Task: estimate the r2SCAN result for orthorhombic lutetium sulfide (Lu2S3) (Pnma, No. 62).
Answer: volume 20.3 Å³/atom

Task: estimate the r2SCAN+rVV10 result for Cs2RbAg2Br7 (I4/mmm).
Answer: volume 33.4 Å³/atom

Q: What does r2SCAN give for tetragonal LaAgIn5 (P4/mmm, No. 123)?
A: The volume is 25.9 Å³/atom.

Q: What does r2SCAN give for monoclinic gallium(III) sulfide (Ga2S3) (P21/c, No. 14)?
A: The volume is 23.5 Å³/atom.
Experiment gives Ga2S3 (Cc) a volume of 21.34 Å³/atom (294 K, diffraction).

Q: What does r2SCAN+rVV10 give for Li2ScBr5 (Cm)?
A: The volume is 32.9 Å³/atom.

Q: What does r2SCAN+rVV10 give for C12H11IN2S (Cc)?
A: The volume is 11.2 Å³/atom.

Q: What does r2SCAN+U give for triclinic Rb4CuCo2O7 (P-1, No. 2)?
A: The volume is 19.5 Å³/atom.

Q: What does r2SCAN+rVV10 give for Tl2AuSnI6 (R3)?
A: The volume is 39.0 Å³/atom.